{"compound": "As2Se3V3", "space_group": "P-62m", "method": "PBEsol", "lattice constant a [Å]": 7.016, "lattice constant c [Å]": 3.205, "density [g/cm³]": 6.559, "mean distance to the nearest neighbour [Å]": 2.482}
{"compound": "Sr2Mg9Gd2Au7", "space_group": "P-4m2", "method": "PBE+U", "lattice constant a [Å]": 4.516, "lattice constant c [Å]": 23.27}
{"compound": "ordered Sn0.2Ge0.8Te", "space_group": "I4/mmm", "system": "P = 4 GPa", "method": "PBE", "lattice constant a [Å]": 4.215, "lattice constant c [Å]": 29.74, "density [g/cm³]": 6.584, "mean distance to the nearest neighbour [Å]": 2.926, "shortest distance from Te to its first shell of neighbours [Å]": 2.900, "longest distance from Te to its first shell of neighbours [Å]": 3.074}
{"compound": "ZrSn3S8", "space_group": "R-3m", "method": "PBE", "lattice constant a [Å]": 7.470, "lattice constant c [Å]": 18.25, "density [g/cm³]": 3.977, "mean distance to the nearest neighbour [Å]": 2.600}
{"compound": "CoCu2Ti", "space_group": "P4mm", "system": "P = 1.5 GPa", "method": "PBEsol", "lattice constant a [Å]": 3.029, "lattice constant c [Å]": 5.233, "density [g/cm³]": 8.088, "mean distance to the nearest neighbour [Å]": 2.443, "shortest distance from Cu to its first shell of neighbours [Å]": 2.447, "longest distance from Cu to its first shell of neighbours [Å]": 3.029}
{"compound": "IrFe3", "space_group": "Cmmm", "system": "at 4 GPa", "method": "r²SCAN", "lattice constant a [Å]": 2.842, "lattice constant b [Å]": 4.330, "lattice constant c [Å]": 8.213, "density [g/cm³]": 11.82, "mean distance to the nearest neighbour [Å]": 2.462, "mean distance from the Fe site to its 14 nearest neighbours [Å]": 2.700}
{"compound": "WMo5", "space_group": "P2/m", "system": "-1% uniaxial strain along [100]", "method": "PBEsol", "lattice constant a [Å]": 2.690, "lattice constant b [Å]": 4.453, "lattice constant c [Å]": 7.698, "density [g/cm³]": 11.95, "mean distance to the nearest neighbour [Å]": 2.690, "shortest distance from Mo to its first shell of neighbours [Å]": 2.690}
{"compound": "CaCuP", "space_group": "P63/mmc", "system": "+0.5% (0001) biaxial strain", "measured": "unstrained CaCuP (P63/mmc): a = 4.056, c = 7.805 Å (powder XRD)", "method": "r²SCAN", "lattice constant a [Å]": 4.034, "lattice constant c [Å]": 7.873, "density [g/cm³]": 4.029, "mean distance to the nearest neighbour [Å]": 2.569, "shortest distance from Ca to its first shell of neighbours [Å]": 3.049, "longest distance from Ca to its first shell of neighbours [Å]": 3.049}
{"compound": "Cs2I6Pd", "space_group": "I4/mmm", "measured": "a = 8.987, c = 9.24 Å (single crystal, single-crystal X-ray diffraction)", "method": "PBEsol", "lattice constant a [Å]": 8.865, "lattice constant c [Å]": 8.970, "density [g/cm³]": 5.341, "mean distance to the nearest neighbour [Å]": 2.970, "shortest distance from I to its first shell of neighbours [Å]": 2.629, "longest distance from I to its first shell of neighbours [Å]": 3.033}
{"compound": "AlB3N4", "space_group": "Imm2", "system": "P = 3 GPa", "method": "rev-vdW-DF2", "lattice constant a [Å]": 2.641, "lattice constant b [Å]": 11.91, "lattice constant c [Å]": 4.715, "density [g/cm³]": 2.586, "mean distance to the nearest neighbour [Å]": 1.501}
{"compound": "FeO3Sb", "space_group": "R3m", "system": "ε_[0001] = +0.75%, uniaxial", "method": "r²SCAN", "lattice constant a [Å]": 5.627, "lattice constant c [Å]": 7.174, "density [g/cm³]": 5.712, "mean distance to the nearest neighbour [Å]": 1.940, "shortest distance from Fe to its first shell of neighbours [Å]": 1.918, "longest distance from Fe to its first shell of neighbours [Å]": 1.918}
{"compound": "Se2Te2VZr", "space_group": "Pm", "method": "PBE+D3(BJ)", "lattice constant a [Å]": 6.249, "lattice constant b [Å]": 3.631, "lattice constant c [Å]": 6.296, "density [g/cm³]": 6.455, "mean distance to the nearest neighbour [Å]": 2.619, "β of the conventional cell [°]": 90.24}